First-principles data

formula & space group & system & theory & calculated band gap [eV] & measured \\
\hline
HBO2 & P1 & - & HSE06 & 8.5 & - \\
Sr$_{2}$Pd$_{2}$Pt$_{2}$P$_{3}$ & I$\bar{4}$m2 & - & r2SCAN & 0.0 & - \\
K$_{3}$Ag$_{3}$N$_{2}$ & R$\bar{3}$m & - & HSE06 & 1.7 & - \\
Cs2LiAlP2 & Ibam & - & r2SCAN+rVV10 & 1.8 & - \\
Ca$_{2}$GaNbO$_{6}$ & R3 & spin polarization neglected & r2SCAN & 4.3 & - \\
BaSrCu2 & R3m & - & r2SCAN+rVV10 & 0.0 & - \\
Cu3NbSe2S2 & P-42m & - & r2SCAN+rVV10 & 1.6 & - \\
Li2CaSn & Fm-3m & - & HSE06 & 0.1 & - \\
BiTaO$_{4}$ & C2/c & - & HSE06 & 4.2 & BiTaO4 (P-1): band gap 2.77 eV (powder, UV-visible diffuse reflectance) \\
KP$_{8}$ & P1 & - & HSE06 & 2.2 & - \\
Cs$_{2}$Ca(SeO$_{3}$)$_{2}$ & R$\bar{3}$m & - & HSE06 & 5.8 & - \\
Y3Sc3ReTe2 & P-62m & - & PBE & 0.0 & - \\